Calculated properties

Calculations on indium antimonide with r2SCAN meta-GGA yield a mean lattice thermal conductivity at 300 K of 15.89 W/(m K) and a mean lattice thermal conductivity at 300 K with a single isotope of each element of 16.00 W/(m K). In experiments on it, the thermal conductivity is 18 W/(m K) (zincblende, 298 K). Calculations on tetragonal CdHgZn₂Se₄ in P4̄2m with DFT (PBEsol) (remark: doubtful) yield a mean lattice thermal conductivity at 300 K of 2.575 W/(m K), a lattice thermal conductivity across the c axis at 300 K of 2.706 W/(m K), a lattice thermal conductivity along the c axis at 300 K of 2.311 W/(m K) and a mean lattice thermal conductivity at 300 K with a single isotope of each element of 2.603 W/(m K). Calculations on chalcopyrite BeGeN₂ (+1.6% (100) biaxial strain) with PET-MAD-S 1.6 (machine-learned potential) yield a mean lattice thermal conductivity at 300 K of 68.89 W/(m K), a lattice thermal conductivity across the c axis at 300 K of 67.43 W/(m K), a lattice thermal conductivity along the c axis at 300 K of 71.81 W/(m K) and a mean lattice thermal conductivity at 300 K with a single isotope of each element of 81.83 W/(m K). Calculations on epsilon-InSe in P-6m2 with PET-OMat-S+D3(BJ) (machine-learned potential) yield a mean lattice thermal conductivity at 300 K of 6.926 W/(m K), a lattice thermal conductivity across the c axis at 300 K of 9.778 W/(m K), a lattice thermal conductivity along the c axis at 300 K of 1.223 W/(m K) and a mean lattice thermal conductivity at 300 K with a single isotope of each element of 7.050 W/(m K). Experiment gives InSe (γ, R3m) a thermal conductivity of 10.42 W/(m K) (in the basal plane), a thermal conductivity of 8.5 W/(m K) (in the basal plane) and a thermal conductivity of 0.76 W/(m K) (along c). With PET-OMat-S (machine-learned potential), we obtain for tetragonal RuIn₃ in P4₂/mnm (-1.2% (110) biaxial strain) a mean lattice thermal conductivity at 300 K of 3.431 W/(m K), a lattice thermal conductivity across the c axis at 300 K of 3.675 W/(m K), a lattice thermal conductivity along the c axis at 300 K of 2.943 W/(m K) and a mean lattice thermal conductivity at 300 K with a single isotope of each element of 3.443 W/(m K). Measurements on unstrained RuIn3 (P42/mnm) find a thermal conductivity of 2 W/(m K) (polycrystal, 290 K, steady state). Measurements on unstrained RuIn3 (P42/mnm) find a thermal conductivity of 5.5 W/(m K) (300 K, less the electrons' part, lattice part). With PET-OMAD-S (machine-learned potential), we obtain for Al4CN2O in I-42m (at 12 GPa) a mean lattice thermal conductivity at 300 K of 129.4 W/(m K), a lattice thermal conductivity across the c axis at 300 K of 132.0 W/(m K), a lattice thermal conductivity along the c axis at 300 K of 124.4 W/(m K) and a mean lattice thermal conductivity at 300 K with a single isotope of each element of 129.7 W/(m K). With PET-MAD-S 1.6 (machine-learned potential), we obtain for tetragonal ordered Cd₀.₅Hg₀.₅Te in P4̄m2 (3/3 superlattice) a mean lattice thermal conductivity at 300 K of 1.250 W/(m K), a lattice thermal conductivity across the c axis at 300 K of 1.265 W/(m K), a lattice thermal conductivity along the c axis at 300 K of 1.221 W/(m K) and a mean lattice thermal conductivity at 300 K with a single isotope of each element of 1.255 W/(m K). Calculations on tetragonal AlBP₂ in P4̄m2 with PET-MAD-S 1.6 (machine-learned potential) yield a mean lattice thermal conductivity at 300 K of 103.7 W/(m K), a lattice thermal conductivity across the c axis at 300 K of 109.9 W/(m K), a lattice thermal conductivity along the c axis at 300 K of 91.15 W/(m K) and a mean lattice thermal conductivity at 300 K with a single isotope of each element of 105.4 W/(m K). With PET-OMat-S (machine-learned potential), we obtain for trigonal GeSi₂ in P3̄m1 (+1.5% (0001) biaxial strain) a mean lattice thermal conductivity at 300 K of 61.93 W/(m K), a lattice thermal conductivity across the c axis at 300 K of 68.62 W/(m K), a lattice thermal conductivity along the c axis at 300 K of 48.56 W/(m K) and a mean lattice thermal conductivity at 300 K with a single isotope of each element of 70.78 W/(m K). With PET-OMat-S+D3(BJ) (machine-learned potential), we obtain for InGa5N6 in P3m1 a mean lattice thermal conductivity at 300 K of 85.48 W/(m K), a lattice thermal conductivity across the c axis at 300 K of 101.8 W/(m K), a lattice thermal conductivity along the c axis at 300 K of 52.92 W/(m K) and a mean lattice thermal conductivity at 300 K with a single isotope of each element of 99.41 W/(m K). With PET-OMat-S+D3(BJ) (machine-learned potential), we obtain for TeO3 in R-3c a mean lattice thermal conductivity at 300 K of 49.64 W/(m K), a lattice thermal conductivity across the c axis at 300 K of 42.86 W/(m K), a lattice thermal conductivity along the c axis at 300 K of 63.20 W/(m K) and a mean lattice thermal conductivity at 300 K with a single isotope of each element of 51.37 W/(m K). Calculations on tetragonal In₄AlPBi₄ in I4̄m2 with DFT (PBEsol) (remark: doubtful; metallic, and in good metals electrons carry most of the heat; the lattice part leaves out scattering by electrons, so may be too high) yield a mean lattice thermal conductivity at 300 K of 2.167 W/(m K), a lattice thermal conductivity across the c axis at 300 K of 2.617 W/(m K) and a mean lattice thermal conductivity at 300 K with a single isotope of each element of 2.168 W/(m K). Calculations on 2H-silicon (+3% (101̄0) biaxial strain) with PET-OMAD-S (machine-learned potential) yield a mean lattice thermal conductivity at 300 K of 84.16 W/(m K), a lattice thermal conductivity across the c axis at 300 K of 85.64 W/(m K), a lattice thermal conductivity along the c axis at 300 K of 81.20 W/(m K) and a mean lattice thermal conductivity at 300 K with a single isotope of each element of 88.30 W/(m K). Experimentally, unstrained Si (Fd-3m) has a thermal conductivity of 150 W/(m K) (bulk), a thermal conductivity of 145 W/(m K) and a thermal conductivity of 149 W/(m K) (from heat flux at 100 K/cm gradient). Calculations on wurtzite zinc sulfide in P6₃mc (under 4 GPa) with PET-OMat-S (machine-learned potential) yield a mean lattice thermal conductivity at 300 K of 39.94 W/(m K), a lattice thermal conductivity across the c axis at 300 K of 39.73 W/(m K), a lattice thermal conductivity along the c axis at 300 K of 40.35 W/(m K) and a mean lattice thermal conductivity at 300 K with a single isotope of each element of 46.06 W/(m K). Experimentally, ZnS (F-43m) at ambient pressure has a thermal conductivity of 27 W/(m K) (m-ZnS grade). Experimentally, ZnS (wurtzite, P63mc) at ambient pressure has a thermal conductivity of 27 W/(m K) (in the basal plane). Experimentally, ZnS (zincblende, F-43m) at ambient pressure has a thermal conductivity of 0.26 W/(cm K) (300 K). Calculations on delafossite YCuO₂ in R3̄m (under +4.5% shear between [112̄0] and [11̄00]) with r2SCAN meta-GGA (remark: doubtful: differences from other cells or methods may come from unequal k-meshes, smearings or other settings) yield a mean lattice thermal conductivity at 300 K of 19.83 W/(m K), a lattice thermal conductivity across the c axis at 300 K of 18.08 W/(m K), a lattice thermal conductivity along the c axis at 300 K of 23.33 W/(m K) and a mean lattice thermal conductivity at 300 K with a single isotope of each element of 20.15 W/(m K). With PET-MAD-S 1.6 (machine-learned potential), we obtain for tetragonal ordered Sc₀.₅In₀.₅N in I4₁/amd (under 7.5 GPa) a mean lattice thermal conductivity at 300 K of 20.10 W/(m K), a lattice thermal conductivity across the c axis at 300 K of 20.58 W/(m K), a lattice thermal conductivity along the c axis at 300 K of 19.14 W/(m K) and a mean lattice thermal conductivity at 300 K with a single isotope of each element of 20.12 W/(m K).